DFT results

DFT-r2SCAN gives tetragonal Ba2 Cd1 O6 W1 (I4/m) (at 6 gigapascals) a volume of 14.0 Å³ per atom. DFT-HSE06 gives tetragonal Hf1 Si2 Ta2 Zr1 (I4mm) a volume of 17.9 Å³ per atom. PBEsol+D3(BJ) predicts that spinel magnesium orthogermanate has a volume of 10.0 Å³ per atom. Experiment gives it a volume of 10.01 Å³/atom (diffraction). AM05 predicts that PbSe2 (I4/mcm) has a volume of 26.5 Å³ per atom. r2SCAN+D3(BJ)+SOC predicts that monoclinic Bi1 In1 Li2 Te4 (P2/m) has a volume of 27.9 Å³ per atom. HSE03 predicts that rhombohedral Al1 Fe1 H6 (R-3) has a volume of 7.3 Å³ per atom. SevenNet-l3i5 (machine-learned potential) gives orthorhombic Au1 C2 Sc1 (Amm2) (remark: doubtful: it relaxed to a cell whose proportions differ from the given one's by over 8%) a volume of 14.7 Å³ per atom. DFT-r2SCAN predicts that monoclinic Ge1 O6 Si1 Sr2 (P2_1) has a volume of 14.6 Å³ per atom. PET-OMat-S (machine-learned potential) gives orthorhombic Sc2 Se2 Te1 (Immm) a volume of 27.2 Å³ per atom. MACE-MPA-0 (machine-learned potential) gives tetragonal Al3 Ru4 Ti1 (I4/mmm) a volume of 13.9 Å³ per atom. DFT-PBEsol gives tetragonal Cd2 P4 Si1 Sn1 (I-4) a volume of 22.9 Å³ per atom. DFT (LDA) gives Ir3P3I5Cl (P31m) a volume of 23.8 Å³ per atom. DFT (LDA) predicts that monoclinic S1 Se3 Te1 Zn5 (Cm) (+2% (001) biaxial strain) has a volume of 22.5 Å³ per atom. DFT-r2SCAN predicts that rhombohedral Cu5 Ru1 (R32) has a volume of 12.0 Å³ per atom. DFT-HSE06 predicts that tetragonal ruthenia (P4_2/mnm) has a volume of 10.2 Å³ per atom. In the lab, RuO2 (P42/mnm) shows a volume of 10.46 Å³/atom (diffraction). r2SCAN+D3(BJ) gives TeAsCl (P63mc) (+2.4% uniaxial strain along [1-100]) a volume of 27.1 Å³ per atom.